Calculated properties

compound; symmetry; system; method; remark; result; measured
Ru3Ga; No. 194; neutral Ga on the Ru site (GaRu), 24 atoms/cell; DFT-PBE; -; DOS within ~0.4 eV of EF 1.260 states/eV per atom; -
ordered Hf0.5Zr0.5C(110) surface; No. 123; 11.6 Å slab; DFT-PBEsol; -; DOS within ~0.2 eV of EF 0.174 states/eV per atom; -
HfTa4NbC6; No. 10; O atom occupying a C lattice site (OC) (site 1 of 4), site fraction 1/12; vdW-DF; doubtful: it includes the strain energy of another functional's geometry; substitution energy -2.21 eV; -
K3Cl2Br; Immm; (001) surface, 20.7 Å film; PBE+D3; -; ionization potential (IP) 5.62 eV; -
Fe6AsP2; No. 174; -; DFT-PBEsol; doubtful: it includes the strain energy of another functional's geometry; mixing enthalpy with respect to P-62m Fe2P and P-62m Fe2As -14.90 meV/atom; -
ordered Ga0.4Al0.6(010) surface; No. 12; 10.3 Å slab; DFT-PBE; -; "nearest-neighbor distance averaged over all atoms 2.801 Å; film thickness (nucleus to nucleus) 8.917 Å; shortest nearest-neighbor distance 2.726 Å"; -
GeSi5N8; I-4; neutral N vacancy (next to 1 Ge and 2 Si), 28-atom cell, from the pure elements; SevenNet-l3i5 (machine-learned potential); -; E_f 3.55 eV; -
HfTe2; -; neutral vacant Te site (VTe) in a sheet, 36 atoms/cell; DFT-PBE; -; WF 4.54 eV; -
HfTiGe2O8; No. 71; -; PBE+U; -; "average high-frequency dielectric constant 5.224; static refractive index n(0) averaged over directions 2.286"; -
Y2O3; R-3c; -; DFT (LDA); -; formation energy per atom -3.95 eV atom⁻¹; Y2O3 (Ia-3): formation enthalpy -1905.3 kJ/mol, or -3.9494 eV/atom (298 K)
ordered Ge0.25Si0.75(11-20) surface; No. 160; slab thickness 7.8 Å, H-passivated; DFT-PBE; -; ionization potential (IP) 4.67 eV; -
SrCu2Sb2; No. 129; -; PBE+D3(BJ); -; DOS within ~0.2 eV of EF 0.326 states/eV per atom; -
wurtzite ZnO; P63mc; (10-10) surface, 11.4 Å film; PBE0@PBE; -; computed minimum direct energy gap 3.215 eV; bulk ZnO (wurtzite, P63mc): band gap 3.2 eV
monoclinic Ag2CO3(001) surface; -; 14.8 Å slab; DFT-PBEsol; -; electron affinity χ 5.37 eV; -
rock-salt KF(001) surface; -; 16.3 Å slab; PBE+D4; -; electron affinity χ 0.59 eV; -
B2 CaCd(110) surface; No. 221; 13.3 Å slab; DFT-PBEsol; -; surface energy γ 0.70 J m-2; -
ordered IrCl1.5Br1.5; No. 6; Se atom occupying a Cl lattice site (SeCl) (site 6 of 6), site fraction 1/12; DFT-PBE; -; "net spin magnetisation per cell 1 μ_B; maximum spin magnetic moment on a single atom 0.248 μ_B"; -
Sn; -; film with its surfaces parallel to the (100) planes, ~9 Å thick, outermost Sn replaced by Al; DFT-PBE; -; WF 4.10 eV; -
hexagonal Li3P(10-10) surface; -; 3.6 Å slab; DFT-HSE06; -; electron affinity χ 2.00 eV; -
PtS2; No. 164; -; r2SCAN+rVV10; doubtful: it includes the strain energy of another functional's geometry; formation energy per atom -0.50 eV atom⁻¹; formation enthalpy -108.8 kJ/mol
ordered InP0.4As0.6; No. 8; neutral In on the As site (InAs) (site 3 of 3), pure-element reservoirs, 30-atom supercell; DFT (LDA); doubtful: it includes the strain energy of another functional's geometry; E_f 1.93 eV; -
Zr3SnSi4S2O14; No. 6; -; DFT-r2SCAN; doubtful; harmonic average of the effective mass of holes over crystal directions 1.541 m_0; -
ordered MoSe1.5Te0.5; -; 2D slab; WC; -; computed VBM–CBM gap 1.39 eV; -
As; -; sheet; MS2; -; "computed largest energy gap near the Fermi level 0.916 eV; computed energy gap between occupied and unoccupied states 0.916 eV"; -
GeSiN2O; No. 8; neutral Si on the Ge site (SiGe), pure-element reservoirs, 30-atom supercell; DFT-PBE; doubtful: it includes the strain energy of another functional's geometry; E_f -2.77 eV; -
LiAgBiNbO6; No. 146; -; DFT-r2SCAN; doubtful: it includes the strain energy of another functional's geometry; formation energy per atom -1.63 eV atom⁻¹; -
Sr2CuWO6; No. 87; -; DFT-PBE; -; "unit-cell parameter a 5.446 Å; c-axis lattice parameter 8.667 Å; mass density 6.700 g/cm^3; nearest-neighbor distance averaged over all atoms 2.087 Å; average distance d_avg from Sr to the 8 nearest atoms 2.693 Å"; a = 5.429, c = 8.416 Å (300 K, neutron powder diffraction)
CdGeN2; P3m1; -; DFT-PBEsol; -; volume 13.4 A^3/atom; -
fcc Sr; -; -; MACE-MPA-0 (machine-learned potential); -; volume 54.8 A^3/atom; volume 56.32 Å³/atom (diffraction)
RhCo(11-20) surface; No. 187; 7.9 Å slab; LDA (VWN); -; "DOS within ~0.2 eV of EF 1.745 states/eV per atom; spin polarization ratio near the Fermi energy -20.29 %; maximum spin magnetic moment on a single atom 1.928 μ_B"; -
ordered Hf0.5Ti0.5Si2; No. 38; -; PET-OMAD-S (machine-learned potential); -; volume 14.9 A^3/atom; -
GaAlNP; No. 8; -; PET-OMAD-S (machine-learned potential); -; "VRH shear modulus G 59.11 GPa; polycrystalline Young's modulus (Hill) 151.3 GPa"; -